Experiment gives LiH2N (I-4) a formation enthalpy of -43.5 kcal/mol (298 K).
Q: What does DFT-LDA give for LiH₂N (P-42₁m)?
A: The ΔEf is -0.71 eV/atom.

Q: What does LAK give for PdAuAg (I4mm)?
A: The ΔEf is -0.12 eV/atom.

Task: estimate the MACE-MPA-0 (machine-learned potential) result for VTiGe (P-62m).
Answer: ΔEf -0.38 eV/atom

Q: What does DFT-LDA give for La₂Rh (R-3m) (remark: doubtful: it relaxed to a cell whose proportions differ from the given one's by over 8%)?
A: The ΔEf is -0.49 eV/atom.

Task: estimate the r2SCAN meta-GGA result for EuSrSb₂As₂ (Pm).
Answer: ΔEf -0.92 eV/atom

Task: estimate the DFT (PBEsol) result for Na₃Hg₂In₃Te₈ (P-4).
Answer: ΔEf -0.41 eV/atom

Task: estimate the r2SCAN+rVV10 result for Ge₂BiNbO₆ (R3).
Answer: ΔEf -1.70 eV/atom

Task: estimate the DFT-LDA result for TaRu2Cu (Fm-3m).
Answer: ΔEf -0.07 eV/atom

Task: estimate the vdW-DF3-opt2 result for KLaSTe (R3m).
Answer: ΔEf -1.76 eV/atom

Task: estimate the vdW-DF3-opt2 result for Ge₂Pb₇C (R3m) (remark: doubtful: it includes the strain energy of another functional's geometry).
Answer: ΔEf 0.63 eV/atom

Experimentally, AlN (P63mc) has a formation enthalpy of -318 kJ/mol (298 K, Kubaschewski thermochemical tables).
Task: estimate the PBEsol+D3(BJ) result for AlN (R3m) (remark: doubtful: it includes the strain energy of another functional's geometry).
Answer: ΔEf -1.54 eV/atom

Task: estimate the r2SCAN+rVV10 result for Mg4TiAg (P4/mmm).
Answer: ΔEf 0.01 eV/atom

Q: What does DFT (PBEsol) give for HfZrNb₂V₄Ge₄ (I4mm)?
A: The ΔEf is -0.61 eV/atom.

Task: estimate the r2SCAN+rVV10 result for TiVNi (I4mm).
Answer: ΔEf -0.14 eV/atom

Q: What does DFT (PBEsol) give for Sc₄As₃Sb (Cmmm)?
A: The ΔEf is -1.28 eV/atom.

Task: estimate the r2SCAN meta-GGA result for NbWTa₂Si₄ (Pmm2).
Answer: ΔEf -0.21 eV/atom